| Crystal | Space group | Theory | Compression modulus [GPa] | observed |
|---|---|---|---|---|
| tetragonal spinel Cu2GeO4 | - | r2SCAN+U | 122 | - |
| lanthanum oxytelluride | P-3m1, No. 164 | r²SCAN | 85 | - |
| AsCdCl2GeInSe | P-3m1, No. 164 | r²SCAN | 18 | - |
| C4Cd3Ti7 | R-3m, No. 166 | r²SCAN | 133 | - |
| BaHfTe3 | Pnma, No. 62 | r2SCAN+rVV10 | 39 | - |
| wolframite-type scandium orthoniobate | - | r²SCAN | 180 | - |
| O4VW | C2/m, No. 12 | r2SCAN+U | 175 | - |
| Bi2CdK4 | R-3m, No. 166 | r²SCAN | 12 | - |
| AgBa2Ni2 | P-3m1, No. 164 | r²SCAN | 26 | - |
| O5Si12Y4 | P-3m1, No. 164 | r²SCAN | 111 | - |
| GaO6SbTi | P42nm, No. 102 | r2SCAN+U | 222 | - |
| Ti8CN4 | P-4m2 | r²SCAN | 215 | - |
| magnesium iron hexahydride | Fm-3m, No. 225 | r²SCAN | 87 | bulk modulus 75.4 GPa (powder, high-pressure synchrotron X-ray diffraction) |
| As2Cd2Mg | I41/acd, No. 142 | r2SCAN+rVV10 | 55 | - |
| Al2Zr3O6(BO3)2 | R-3 | r²SCAN | 174 | - |
| Cs2STe2 | P21, No. 4 | r2SCAN+rVV10 | 15 | - |
| CdInSbTe2Zn | Cc, No. 9 | r2SCAN+rVV10 | 45 | - |
| NiP4Si3 | Pmn21, No. 31 | r²SCAN | 116 | - |
| hexagonal tungsten silicide | P6222, No. 180 | r²SCAN | 238 | WSi2 (I4/mmm): bulk modulus 222 GPa |
| wurtzite iron mononitride | P63mc, No. 186 | GGA-PBEsol | 286 | FeN (P63/mmc): bulk modulus 185 GPa (single crystal, single-crystal synchrotron XRD in a diamond anvil cell) |
| Hf4S8Zn | F-43m, No. 216 | r2SCAN+rVV10 | 72 | - |
| Ca3O12Sn4Sr | Pm, No. 6 | r²SCAN | 165 | - |
| Tm2PdSi3 | P6/mmm | r²SCAN | 114 | - |
| YAgOTe | P4/nmm | r²SCAN | 77 | - |